LDA gives a (100)-oriented surface of tetragonal cesium copper tribromide [I4/mmm, No. 139] (7.3 Å film) a calculated E_g of 0.47 eV. Experimentally, bulk CsCuBr3 (orthorhombic, face-sharing octahedral dimers, C2221) has a band gap of 1.8 eV (powder, 300 K, diffuse reflectance UV-Vis).

HISS predicts that a (001)-oriented surface of monoclinic Y₃Ag₈ [C2/m, No. 12] (10.9 Å film) has a calculated E_g of 0.00 eV.

HISS predicts that hexagonal TaCo₆Si₆ [P6/mmm, No. 191] has a calculated E_g of 0.00 eV.

PBEsol+DMFT gives a (112̄0)-oriented surface of trigonal TlMnSbI₆ [P312, No. 149] (7.5 Å film) a calculated E_g of 2.90 eV.

LDA gives a (001)-oriented surface of orthorhombic Ta₅W₆Mo [Immm, No. 71] (20.3 Å film) a calculated E_g of 0.00 eV.

HSE06 gives a (001)-oriented surface of cubic CaPtSi [P2₁3, No. 198] (12.6 Å film) a calculated E_g of 0.00 eV.

HSE06 gives a (100)-oriented surface of tetragonal AgCuIn₂S₄ [I4̄2m, No. 121] (8.5 Å film) a calculated E_g of 1.46 eV.

r2SCAN+SOC predicts that tetragonal SrScP [P4/nmm, No. 129] has a calculated E_g of 0.00 eV.

vdW-DF3-opt2 predicts that a (010)-oriented surface of monoclinic Y₆SbTe₃S₂ [C2/m, No. 12] (18.5 Å film) has a calculated E_g of 0.00 eV.

PBE0 predicts that monoclinic LaYbH₂O₄ [Pm, No. 6] (remark: 4f levels left out) has a calculated E_g of 6.08 eV.

r2SCAN+rVV10 gives the (010) surface of MgCdO2 [Pmmn] (9.0 Å film) a calculated E_g of 1.90 eV.

HISS predicts that a (110)-oriented surface of tetragonal Mg₂La₃In [P4/mmm, No. 123] (8.3 Å film) has a calculated E_g of 0.00 eV.

r²SCAN gives a nanosheet of trigonal Mg₂VI₆ [P3̄1m, No. 162] (1 layer) a calculated E_g of 2.45 eV.

TASK gives a nanosheet of monoclinic MgCd₂Cl₆ [C2/m, No. 12] (2 layers) a calculated E_g of 5.97 eV.

WC gives Ca2TeF2 [Fmmm] a calculated E_g of 1.58 eV.

HSE06@PBE predicts that a sheet of BiSbSe2Te [R3m] (2 layers) has a calculated E_g of 1.12 eV. As measured, bulk BiSbSe2Te (phase not stated) has a band gap of 0.3 eV (single crystal, approximate, bulk gap of topological insulator).